Calculated properties

Crystal; Symmetry; Case; Theory; Remark; Result; experimental value
ordered Mg0.75Zn0.25O; P4/mmm, no. 123; -; PET-MAD-S 1.6 (machine-learned potential); -; total energy with respect to the P3m1 structure -77.57 meV per atom; -
Sn2NiCu3Ag2; R3m, no. 160; under 3 GPa; PBE; -; cell volume per atom 15.7 Å³/atom; -
ordered Ta0.5Nb0.5C; P-6m2, no. 187; -2.4% isotropic strain within the (0001) plane; PW91; -; cell volume per atom 11.2 Å³/atom; -
ordered Ti0.5Hf0.5Si; Pmmm, no. 47; -; PET-MAD-S 1.6 (machine-learned potential); without LO-TO splitting; highest optical phonon frequency at Γ 360 1/cm; -
WMo; Cmme; -1.6% biaxial strain in the (001) plane; EAM (force field); -; lowest zone-centre optic mode frequency (negative when imaginary) 97.77 1/cm; -
Sn8AuCo; C222, no. 21; -; PBE; -; B0 55 GPa; -
FeS; P4/nmm; +1.6% biaxial strain in the (001) plane, other dimensions held; PBE+D3(BJ); without LO-TO splitting; highest optical phonon frequency at Γ 405 1/cm; -
Ga2GeSiO7; Cm, no. 8; -; PBEsol; -; "theoretical density 4.822 g/cm3; average nearest-neighbor distance 1.722 angstrom; lattice parameter a 6.391 angstrom; b-axis length 8.084 angstrom; lattice parameter c 4.930 angstrom; conventional unit cell angle β 107.8 °"; -
InGaNAs; P3m1; -; MACE-MPA-0 (machine-learned potential); -; B0 72 GPa; -
frankdicksonite (barium fluoride); -; -; SevenNet-0 (machine-learned potential); -; "Hill-averaged shear modulus GH 26.28 GPa; E_VRH 69.12 GPa; second-order elastic constant C11 97.13 GPa; second-order elastic constant C12 44.85 GPa; second-order elastic constant C44 26.38 GPa; Poisson's ratio (Hill) 0.315"; shear modulus 25.1 GPa (fluorite), Young's modulus 65.6 GPa (295 K, Hill average of single-crystal elastic constants), C11 91.99 GPa (single crystal, 298 K), C12 42.82 GPa (cubic, single crystal, 195 K), C44 25.68 GPa (single crystal, 298 K), Poisson's ratio 0.307 (298 K, Hill average of single-crystal elastic constants)
ReMoTe4; P-6m2, no. 187; under 4 GPa; r²SCAN+rVV10; -; cell volume per atom 23.9 Å³/atom; -
HgRbCl3; Pm-3m, no. 221; -; PET-MAD-S 1.6 (machine-learned potential); -; lowest zone-centre optic mode frequency (negative when imaginary) 44.89 1/cm; -
BiAsTe2; P3m1; -; PBE+D3; doubtful: it includes the strain energy of another functional's geometry; ΔHf -0.08 eV atom⁻¹; -
ordered Hf0.875Zr0.125C; C2/m, no. 12; under 2.5 GPa; PBEsol; -; density of states within about 0.4 eV of the Fermi energy 0.146 states/eV per atom; -
WSSe; Cm, no. 8; +0.8% isotropic strain within the (100) plane; GFN1-xTB (tight binding); -; cell volume per atom 18.1 Å³/atom; -
wurtzite zinc sulfide; P6_3mc, no. 186; -; LDA; -; cell volume per atom 18.7 Å³/atom; volume 19.81 Å³/atom (diffraction)
Al2GaYN4; P3m1, no. 156; -; MACE-MPA-0 (machine-learned potential); -; lowest zone-centre optic mode frequency (negative when imaginary) 48.90 1/cm; -
AlGaNAs; Pmm2, no. 25; -; SCAN; -; density of states within about 0.2 eV of the Fermi energy 0.097 states/eV per atom; -
Mo6W; R-3, no. 148; -3% (0001) biaxial strain, out-of-plane dimension fixed; PBE; -; density of states within about 0.2 eV of the Fermi energy 0.585 states/eV per atom; -
ordered Sn0.5Ge0.5; Pmm2, no. 25; -3% axial strain in the [010] direction; GFN1-xTB (tight binding); -; cell volume per atom 28.1 Å³/atom; -
SnIn3; Cm, no. 8; -; MACE-MPA-0 (machine-learned potential); "doubtful: it relaxed to a cell whose proportions differ from the given one's by over 8%; without LO-TO splitting"; highest optical phonon frequency at Γ 132 1/cm; -
TiNbBa2O6; P4/mmm, no. 123; -; SCAN; -; density of states within about 0.2 eV of the Fermi energy 0.213 states/eV per atom; -
VOS; Cmmm, no. 65; -; PBEsol; -; magnetization M 0.31 μ_B/atom; -
InGa2N3; P63mc; -; LDA; -; computed band gap Eg 0.64 eV; -